{"compound": "δ′-NbN", "space_group": "P63/mmc", "system": "+0.5% biaxial strain in the (11-20) plane", "method": "PET-OMat-S (machine-learned potential)", "elastic strain energy [meV/atom]": 1.005, "mean in-plane normal stress in the tension-positive convention [GPa]": 3.003}
{"compound": "rhombohedral DyAlO3", "space_group": "R-3c", "method": "DFT (r2SCAN)", "V/N [A^3/atom]": 10.1}
{"compound": "TiCuB", "space_group": "Cmcm", "method": "DFT (r2SCAN)", "distance from boron to the furthest atom in its first coordination sphere [angstrom]": 1.752}
{"compound": "trigonal AgAlSe2", "space_group": "P3m1", "system": "+1.5% [1-100] uniaxial strain", "measured": "unstrained AgAlSe2 (I-42d): volume = 23.83 Å³/atom (diffraction)", "method": "revTPSS", "V/N [A^3/atom]": 21.3}
{"compound": "cubic Nb3CrC4", "space_group": "Pm-3m", "system": "-1% (001) biaxial strain", "method": "DFT (PBEsol)", "density of states within about 0.2 eV of the Fermi energy [states/eV per atom]": 0.376, "DOS spin polarization near E_F [%]": 8.12, "largest local magnetic moment (spin contribution) [μB]": 1.858, "elastic strain energy [meV/atom]": 5.290, "mean in-plane normal stress in the tension-positive convention [GPa]": -8.112}
{"compound": "Ag2HgSnSTe3", "space_group": "Cm", "method": "DFT (PBEsol)", "minimum first-shell distance around S [angstrom]": 2.468, "distance from sulfur to the furthest atom in its first coordination sphere [angstrom]": 2.654}
{"compound": "orthorhombic CsTaO3", "space_group": "Cmmm", "method": "DFT-LDA", "hole effective mass (harmonic mean over directions) [m_e]": 1.885}
{"compound": "tetragonal CsIF", "space_group": "I4/mmm", "method": "DFT (PBEsol)", "Debye characteristic temperature from elastic data [K]": 126.3}
{"compound": "Co2HfSi2", "space_group": "I4/mmm", "method": "PET-OMat-S (machine-learned potential)", "remark": "without LO-TO splitting", "top zone-centre optical mode [1/cm]": 510}
{"compound": "rhombohedral B5PAs3Sb", "space_group": "R3m", "method": "DFT (PBEsol)", "C13 [GPa]": 41.40, "C33 [GPa]": 332.7, "C44 [GPa]": 109.0, "polycrystalline Poisson's ratio ν (Hill average)": 0.157, "Vickers hardness H_V from an empirical formula [GPa]": 18.17, "longitudinal sound speed in the polycrystalline material [km/s]": 7.597}
{"compound": "cubic ordered Mg0.75Hg0.25Te", "space_group": "P-43m", "system": "+1.5% [001] uniaxial strain", "method": "hybrid DFT (HSE06)", "calculated lowest direct band-gap energy E_dir [eV]": 1.928, "elastic strain energy [meV/atom]": 0.582, "applied uniaxial stress (σ > 0 for tension) [GPa]": 0.371}
{"compound": "Lu3GaN", "space_group": "Pm-3m", "method": "vdW-DF2", "remark": "without LO-TO splitting", "top zone-centre optical mode [1/cm]": 418}
{"compound": "Zr2TiC3", "space_group": "Immm", "method": "DFT (PBEsol)", "density of states within about 0.2 eV of the Fermi energy [states/eV per atom]": 0.155, "direction-averaged ω_p [eV]": 3.216, "orientationally averaged ρλ figure of merit [10⁻¹⁶ Ω m²]": 29.23}
{"compound": "orthorhombic Si4C3Ge", "space_group": "Pmm2", "system": "at 12 gigapascals", "method": "DFT (r2SCAN)", "softest optical mode frequency at q = 0 (negative if unstable) [1/cm]": 149.5}
{"compound": "tetragonal ZrTa", "space_group": "P4/nmm", "method": "DFT (PBEsol)", "V/N [A^3/atom]": 19.9}
{"compound": "rhombohedral CsRbSrSe2O8", "space_group": "R3m", "method": "r2SCAN0+SOC", "calculated bandgap [eV]": 7.56}